At the r2SCAN meta-GGA level, Pb2ZrSnO6 in Cm shows a cell volume per atom of 14 Å^3/atom.

At the DFT (PBEsol) level, antiperovskite Mn3PdN in Pm-3m (spins alternating (111) planes) shows a cell volume per atom of 11 Å^3/atom. In experiments on Mn3PdN (Pm-3m), the volume is 12.60 Å³/atom (diffraction).

According to Stillinger-Weber (force field), ordered CdS0.375Te0.625 in P3m1 (-1% uniaxial strain parallel to [0001]) has a cell volume per atom of 30 Å^3/atom.

At the DFT (PBEsol) level, Ca4GeN4 in P21/c ((010) biaxial strain, ε = +3%) shows a cell volume per atom of 16 Å^3/atom.

According to DFT-LDA, Ag2In2PF in P4mm (pressurized to 10 GPa) has a cell volume per atom of 16 Å^3/atom.

At the DFT (PBE) level, La2Ag4CdGa in R-3m shows a cell volume per atom of 23 Å^3/atom.

At the PET-OMAD-S+D3(BJ) (machine-learned potential) level, Y3InGa3AlN8 in Pm (+3% uniaxial strain along [001]) shows a cell volume per atom of 14 Å^3/atom.

According to PET-MAD-S 1.6 (machine-learned potential), ordered Hg0.5Zn0.5S0.5Se0.5 in R3m has a cell volume per atom of 24 Å^3/atom.

According to DFT-LDA, LiYS2 in R-3m has a cell volume per atom of 19 Å^3/atom.

According to MACE-MPA-0 (machine-learned potential), NbTi3O8 in Pmm2 ((100) biaxial strain, ε = +1.5%) has a cell volume per atom of 18 Å^3/atom.

According to PET-MAD-S 1.6 (machine-learned potential), ordered Si0.5Ge0.5 in P-3m1 has a cell volume per atom of 21 Å^3/atom.

According to DFT (PBEsol), BaCa2F6 in P-3m1 has a cell volume per atom of 15 Å^3/atom.

At the DFT (PBEsol) level, ordered Mg0.5Zn0.5SiN2 in P21 shows a cell volume per atom of 10 Å^3/atom.

According to SevenNet-l3i5 (machine-learned potential), Hf2TiCN2 in P3m1 (+1% biaxial strain in the (11-20) plane) has a cell volume per atom of 12 Å^3/atom.

At the WC level, Na2Mg2CS in P4mm shows a cell volume per atom of 18 Å^3/atom.

At the r2SCAN meta-GGA level, ordered Ba0.5Sr0.5TiO3 in P4/mmm (-1.2% uniaxial strain parallel to [100]) shows a cell volume per atom of 12 Å^3/atom.

According to DFT (PBEsol), cubic BaCl2 in Fm-3m has a cell volume per atom of 32 Å^3/atom. Measurements on it find a volume of 32.95 Å³/atom (diffraction).

According to Stillinger-Weber (force field), ordered Hg0.375Zn0.625Se in Pm ((001) biaxial strain, ε = -1%) has a cell volume per atom of 24 Å^3/atom.

At the DFT (PBEsol) level, ordered Hf0.5Zr0.25Ti0.25O2 in I-42m (-2% uniaxial strain parallel to [110]) shows a cell volume per atom of 11 Å^3/atom.

At the PBE+D3(BJ) level, AgIn2N in P4/mmm shows a cell volume per atom of 25 Å^3/atom.

At the DFT (PBEsol) level, Hf4CN2 in Cmme ((001) biaxial strain, ε = -0.8%) shows a cell volume per atom of 13 Å^3/atom.

At the PBE+D3(BJ) level, ordered In0.5Al0.5N in P3m1 shows a cell volume per atom of 13 Å^3/atom.

According to PET-OMAD-S (machine-learned potential), HfZrN2 in P-6m2 (+2.4% biaxial strain in the (0001) plane) has a cell volume per atom of 12 Å^3/atom.

At the DFT (PBEsol) level, β-manganese dioxide in P42/mnm ((001) biaxial strain, ε = +2.4%) shows a cell volume per atom of 9 Å^3/atom. When unstrained MnO2 (P42/mnm) is measured, the volume is 9.24 Å³/atom (diffraction).